[r2SCAN+U] juangodoyite Na2Cu(CO3)2 [P21/c]: magnitude of C_Q(Cu) = 45.8 MHz, highest ν_NQR(Cu) = 23.0 MHz, V_zz at the C nucleus = 3.07 ×10²¹ V/m², η_Q(C) = 0.28
[DFT-r2SCAN] tetragonal BaIr2GaGe [I4mm]: ħω_p = 3.78 eV, Fermi velocity v_F (rms) = 5.64 ×10⁵ m/s, figure of merit ρ_0λ = 20.5 ×10⁻¹⁶ Ω m², lowest Drude plasma frequency = 3.06 eV, max. plasma freq. = 4.91 eV, ρλ product along the best axis = 12.3 ×10⁻¹⁶ Ω m²
[DFT-r2SCAN] orthorhombic CrB4 [Pnnm]: stiffness matrix element C44 = 270 GPa, stiffness matrix element C55 = 296 GPa, stiffness matrix element C66 = 271 GPa
[r2SCAN+rVV10] orthorhombic FrCuPuS3 [Cmcm]: V_zz at the Fr nucleus = 18.1 ×10²¹ V/m², η_Q(Fr) = 0.80, V_zz at the Cu nucleus = -0.48 ×10²¹ V/m², η_Q(Cu) = 0.58, magnitude of C_Q(Cu) = 2.58 MHz, highest ν_NQR(Cu) = 1.36 MHz
[DFT-r2SCAN] trigonal Ba6Pt2Zn [P-31m]: atomic volume = 47 A^3/atom
[DFT-r2SCAN] orthorhombic BaPd5Si2 [Immm]: real dielectric function ε_1(633 nm) = -2.0, imaginary part of the dielectric function at 633 nm = 16
[DFT-r2SCAN] tetragonal LaY3Al4 [P4/mmm]: colour parameter L* = 83, a* value = 2, CIELAB b* = 0.00, chroma C* = 2
[r2SCAN+rVV10] rhombohedral BaMn4Se8 [R-3m]: ΔH_f = -0.9 eV per atom
[r2SCAN+U] Ba3SrU2O9 [C2]: electron effective mass for density of states calculations = 6.5 m_0, effective density of states at the conduction band edge at 300 K = 4.2e+20 per cm³, splitting between the lowest CB and the next like-spin CB = 0.02 eV, DOS effective mass m*_DOS (holes) = 32 m_0, effective density of states in the valence band at 300 K = 4.6e+21 per cm³, valence-band separation E_v1 − E_v2 within the VBM spin channel = 1.20 eV
[DFT-r2SCAN] monoclinic FeIr2Ge4 [C2/m]: compression modulus = 104 GPa
[r2SCAN+rVV10 shifted to the HSE06 gap] Ba2DyPaS6 [P21/c] (remark: 4f levels left out): direct absorption onset at α = 1 μm⁻¹ = 3.24 eV, calculated absorption edge offset above E_g = 0.09 eV, direct absorption onset at α = 10 μm⁻¹ = 3.37 eV, α at 589 nm (direct transitions only) = 0.00 per μm, maximum theoretical PV efficiency for a 0.5-micrometer-thick absorber (direct absorption only) = 2.6 %
[DFT-r2SCAN] Ce2AuP3 [Pnma]: atomic volume = 22 A^3/atom; vs experiment: volume = 21.90 Å³/atom (diffraction)
[r2SCAN+rVV10] monoclinic C10H8Br2CdCl2N2 [P21/c]: Bader volume averaged over N sites = 13.6 Å³, Bader volume averaged over H sites = 5.8 Å³, Bader volume averaged over Cd sites = 15.7 Å³, Bader volume averaged over C sites = 10.3 Å³, Bader volume averaged over Br sites = 33.8 Å³, Bader volume averaged over Cl sites = 30.6 Å³
[DFT-r2SCAN] tetragonal SrY3V4O16 [P-4m2]: electronic density of states at the Fermi level N(E_F) = 0.33 per eV per atom
[r2SCAN+rVV10] trigonal BiTeI [P3m1]: mean net atomic charge of Bi from Bader analysis = 0.90 e, mean net atomic charge of Te from Bader analysis = -0.43 e, mean net atomic charge of I from Bader analysis = -0.47 e
[r2SCAN+rVV10] monoclinic Na3LaNd2Se6 [C2/m]: effective mass of electrons along the crystallographic b axis = 0.49 m_0, effective mass m_n* for electrons 3° away from the a axis = 0.50 m_0, electron mass 3° off the ab-plane normal = 0.60 m_0